Computed values

Calculations on AgBS2 (Pmc21) with PET-MAD-S 1.6 (machine-learned potential) (remark: doubtful: it includes the strain energy of another functional's geometry) yield a formation energy of -0.3 eV/atom.
Calculations on rhombohedral Al3 Nb1 Ni3 Ti1 (R3m, #160) with DFT (PBEsol) yield a formation energy of -0.5 eV/atom.
Calculations on HfZrTi2Si4 (Pmmm) with DFT (PBEsol) yield a formation energy of -0.6 eV/atom.
With TPSS, we obtain for Ga5AlAs6 (Cm) (remark: doubtful: it includes the strain energy of another functional's geometry) a formation energy of -0.4 eV/atom.
Calculations on trigonal C5 Mo1 Si4 (P3m1, #156) with PW91 (remark: doubtful: it includes the strain energy of another functional's geometry) yield a formation energy of -0.1 eV/atom.
With DFT-LDA, we obtain for hexagonal Mo1 S2 Te2 W1 (P-6m2, #187) a formation energy of -0.6 eV/atom.
Calculations on fluorite-type SnO2 (Fm-3m, #225) with DFT-LDA yield a formation energy of -1.9 eV/atom. Experimentally, SnO2 (cassiterite, P42/mnm) has a formation enthalpy of -580.74 kJ/mol (298 K).
With DFT (PBEsol), we obtain for ferruccite (NaBF4) (Cmcm, #63) a formation energy of -3.0 eV/atom. Experiment gives NaBF4 (Cmcm) a formation enthalpy of -1844.7 kJ/mol, or -3.1865 eV/atom (298 K).
With AM05, we obtain for monoclinic Ba2 Ge2 Se3 Te3 (Cm, #8) (remark: doubtful: it includes the strain energy of another functional's geometry) a formation energy of -0.7 eV/atom.
Calculations on orthorhombic ordered W0.5Mo0.5O3 (Imma, #74) with DFT (r2SCAN) yield a formation energy of -2.2 eV/atom.
Calculations on tetragonal Ir1 O2 S2 Sr2 (I4/mmm, #139) with DFT (PBE) (remark: doubtful: it includes the strain energy of another functional's geometry) yield a formation energy of -1.5 eV/atom.
Calculations on hexagonal Br2 Cl1 Cs3 (P-6m2, #187) with DFT (PBE) yield a formation energy of -1.9 eV/atom.
With PET-OMat-S (machine-learned potential), we obtain for rhombohedral C4 Hf1 Nb2 Ta1 (R3m, #160) a formation energy of -0.7 eV/atom.
With PBE+D3(BJ), we obtain for monoclinic Pt1 S4 Zr1 (P2/m, #10) a formation energy of -1.0 eV/atom.
Calculations on tetragonal F4 Hf2 S1 Se1 (P4/mmm, #123) with rev-vdW-DF2 yield a formation energy of -2.8 eV/atom.
Calculations on beta-Si3N4 (starting from the P63 structure) with PBE+D3(BJ) (remark: doubtful: it includes the strain energy of another functional's geometry) yield a formation energy of -1.3 eV/atom. In the lab, Si3N4 (P63/m) shows a formation enthalpy of -828 kJ/mol (powder, 298.15 K, fluorine combustion calorimetry).
With DFT (PBEsol), we obtain for Pt6GeSi2 (P-62m) a formation energy of -0.6 eV/atom.
Calculations on rhombohedral B5 In1 N6 (R32, #155) with PET-OMat-S (machine-learned potential) (remark: doubtful: it includes the strain energy of another functional's geometry) yield a formation energy of -0.7 eV/atom.
Calculations on Pt6ZnAl (P4/mmm) with MACE-MPA-0 (machine-learned potential) yield a formation energy of -0.5 eV/atom.
With MACE-MPA-0 (machine-learned potential), we obtain for Zr2Pt2SSe7 (P3m1) (remark: doubtful: it includes the strain energy of another functional's geometry) a formation energy of -0.9 eV/atom.
With DFT-LDA, we obtain for rhombohedral C1 Cr1 N1 Zr1 (R3m, #160) (remark: not the ground state; doubtful: it includes the strain energy of another functional's geometry) a formation energy of -1.0 eV/atom.
Calculations on hexagonal C1 N1 Ru1 Ta1 (P6_3mc, #186) with DFT (r2SCAN) yield a formation energy of -0.2 eV/atom.
With optB88-vdW, we obtain for In3GaTe2Se2 (P3m1) (remark: doubtful: it includes the strain energy of another functional's geometry) a formation energy of -0.4 eV/atom.
Calculations on tetragonal Ba1 Co1 La2 O5 (P4/mbm, #127) with PBE+U yield a formation energy of -3.1 eV/atom.
Calculations on orthorhombic ordered AlP0.25As0.75 (Pmm2, #25) with DFT (r2SCAN) yield a formation energy of -0.7 eV/atom.
With DFT (PBE), we obtain for trigonal Ca2 S3 Se1 Zn2 (P3m1, #156) a formation energy of -1.3 eV/atom.
Calculations on MgCd3Zn2Te6 (P3m1) with PET-OMat-S (machine-learned potential) yield a formation energy of -0.5 eV/atom.
Calculations on hexagonal Mo2 N3 Ti1 (P-6m2, #187) with RPBE (remark: doubtful: it includes the strain energy of another functional's geometry) yield a formation energy of -0.6 eV/atom.
With DFT (PBEsol), we obtain for hexagonal K1 Li1 S1 (P6_3/mmc, #194) a formation energy of -1.2 eV/atom.
With PET-OMAD-S (machine-learned potential), we obtain for hexagonal Al2 B2 N3 Sb1 (P-6m2, #187) (remark: doubtful: it includes the strain energy of another functional's geometry) a formation energy of 2.0 eV/atom.
Calculations on MnCoAs (Pnma) with DFT (PBE) yield a formation energy of -0.3 eV/atom.
Calculations on rhombohedral F1 O6 Rb1 V3 (R-3, #148) with PBE+U yield a formation energy of -2.5 eV/atom.